| Compound | Symmetry | Case | Method | Remark | Result | measured |
|---|---|---|---|---|---|---|
| C49-TiSi2 | - | - | PBEsol | - | electronic density of states near the Fermi level (within about 0.2 eV) 0.263 states/eV per atom | - |
| B2 Fe1 Mn2 | Cmmm | - | r2SCAN | - | electronic density of states near the Fermi level (within about 0.2 eV) 0.402 states/eV per atom; spin polarization around the Fermi energy -0.03 %; maximum local spin moment 2.628 μB | - |
| Ag1 Lu1 Zn2 | R-3m | at the lattice parameters of LaAgZn2 | r2SCAN | - | electronic density of states near the Fermi level (within about 0.2 eV) 0.702 states/eV per atom; average v_F 5.848 10⁵ m/s; free-carrier plasma energy averaged over all directions 5.941 eV; ab-plane unscreened plasma frequency 6.396 eV; Drude plasma energy ħω_p along the c axis 4.906 eV; ρ × λ (directional average) 10.01 10⁻¹⁶ Ω m² | - |
| C1 Mn3 Zn1 | Pm-3m | -2.4% equibiaxial strain in (110) | PBEsol | - | electronic density of states near the Fermi level (within about 0.2 eV) 0.950 states/eV per atom; spin polarization around the Fermi energy -29.39 %; maximum local spin moment 1.664 μB; ΔE vs. the undeformed cell 11.61 meV/atom; half-trace of the in-plane stress tensor (compression negative) -7.774 GPa | unstrained C1 Mn3 Zn1 (Pm-3m): ordered moment = 1.3 μB (powder, for Mn, 295 K, neutron diffraction) |
| MoW | Amm2 | - | MS-B86bl | doubtful | electronic density of states near the Fermi level (within about 0.2 eV) 0.477 states/eV per atom | - |
| Ga2 Sb1 Se4 | I4/m | - | PBEsol | - | electronic density of states near the Fermi level (within about 0.2 eV) 0.570 states/eV per atom; Voigt–Reuss–Hill shear modulus 14.59 GPa; VRH Young's modulus 36.40 GPa; C11 49.75 GPa; C12 5.08 GPa; C13 7.85 GPa | - |
| In5 N3 P2 | R3m | - | HISS | - | electronic density of states near the Fermi level (within about 0.2 eV) 0.046 states/eV per atom | - |
| Ir1 V8 | I4/mmm | - | WC | - | electronic density of states near the Fermi level (within about 0.2 eV) 1.115 states/eV per atom | - |
| Te2 Zr1 | R-3m | - | LDA | - | electronic density of states near the Fermi level (within about 0.2 eV) 0.350 states/eV per atom | - |
| As2 Hf1 S2 Zr1 | Imm2 | - | r2SCAN | - | electronic density of states near the Fermi level (within about 0.2 eV) 0.172 states/eV per atom | - |
| Ni1 Ti1 | Pnma | at the lattice parameters of TiIr | SOGGA11 | doubtful: it relaxed to a cell whose proportions differ from the given one's by over 8% | electronic density of states near the Fermi level (within about 0.2 eV) 1.116 states/eV per atom | - |
| C1 Hf1 N1 Ta1 | Pmma | at the lattice parameters of HfZrCN | PBEsol | - | electronic density of states near the Fermi level (within about 0.2 eV) 0.282 states/eV per atom | - |
| W4MoN5 | P-6m2 | - | r2SCAN | - | electronic density of states near the Fermi level (within about 0.2 eV) 0.542 states/eV per atom | - |
| Sn2Se3 | R-3m | - | SCAN+rVV10 | - | electronic density of states near the Fermi level (within about 0.2 eV) 0.362 states/eV per atom | - |
| C1 Cd1 Zr3 | Pm-3m | at the lattice parameters of Zr3InC | PBEsol | - | electronic density of states near the Fermi level (within about 0.2 eV) 0.531 states/eV per atom; free-carrier plasma energy averaged over all directions 3.682 eV; ρ × λ (directional average) 15.97 10⁻¹⁶ Ω m² | - |
| Er1 Mo5 | P4/mmm | - | PBEsol | - | electronic density of states near the Fermi level (within about 0.2 eV) 1.155 states/eV per atom; spin polarization around the Fermi energy -34.13 %; maximum local spin moment 2.644 μB | - |
| Au1 In1 Ni1 | Imma | under uniaxial strain of +3% in the [010] direction, other dimensions fixed | HISS+SOC | - | electronic density of states near the Fermi level (within about 0.2 eV) 0.319 states/eV per atom; ΔE vs. the undeformed cell 6.515 meV/atom; uniaxial stress σ (positive in tension) 3.781 GPa | - |
| Au1 Nb2 Pt1 | P4/mmm | at the lattice parameters of Nb2PtNi | r2SCAN | doubtful | electronic density of states near the Fermi level (within about 0.2 eV) 0.541 states/eV per atom; average v_F 5.325 10⁵ m/s | - |
| Re1 W2 | Cmmm | - | OFR2 | - | electronic density of states near the Fermi level (within about 0.2 eV) 0.723 states/eV per atom | - |
| Cs1 Na1 S4 Ta2 | P-3m1 | - | PBEsol | - | electronic density of states near the Fermi level (within about 0.2 eV) 0.113 states/eV per atom; Voigt–Reuss–Hill shear modulus 51.74 GPa; VRH Young's modulus 128.2 GPa; C11 165.2 GPa; C12 53.48 GPa; C13 36.52 GPa | - |
| Cu2 Hg1 Se3 Sn1 Te1 | Cm | -1.5% equibiaxial strain in (010) | r²SCAN+D3(BJ)-ATM | - | electronic density of states near the Fermi level (within about 0.2 eV) 0.064 states/eV per atom; ΔE vs. the undeformed cell 3.533 meV/atom; half-trace of the in-plane stress tensor (compression negative) -1.461 GPa | - |
| Au1 La1 Pd2 | R3m | at the lattice parameters of LaAuCu2 | PBEsol+SOC | - | electronic density of states near the Fermi level (within about 0.2 eV) 0.590 states/eV per atom | - |
| Ge1 Pb5 Sn2 | Pm | +4.5% equibiaxial strain in (001) | PBEsol | - | electronic density of states near the Fermi level (within about 0.2 eV) 0.281 states/eV per atom; ΔE vs. the undeformed cell 25.94 meV/atom; half-trace of the in-plane stress tensor (compression negative) 2.345 GPa | - |
| white tin (Sn) | - | +1% equibiaxial strain in (110) | PBEsol+D3(BJ) | - | electronic density of states near the Fermi level (within about 0.2 eV) 0.449 states/eV per atom; average v_F 13.05 10⁵ m/s; free-carrier plasma energy averaged over all directions 9.235 eV; ρ × λ (directional average) 8.251 10⁻¹⁶ Ω m²; ΔE vs. the undeformed cell 1.750 meV/atom; half-trace of the in-plane stress tensor (compression negative) 1.123 GPa | - |